According to RPBE, Al₂PAs (No. 160) ((0001) in-plane biaxial strain of +3%) has a V/N of 23.7 Å3/atom.
According to PET-OMat-S (machine-learned potential), NbTiHf₂N₄ (No. 47) ((100) in-plane biaxial strain of -1%) has a V/N of 10.9 Å3/atom.
According to rev-vdW-DF2, wurtzite ZnS (P63mc) (+0.75% uniaxial strain along [0001]) has a V/N of 20.1 Å3/atom. Experimentally, unstrained ZnS (P63mc) has a volume of 19.81 Å³/atom (diffraction).
According to PBEsol+D3, wurtzite gallium antimonide (No. 186) has a V/N of 28.6 Å3/atom.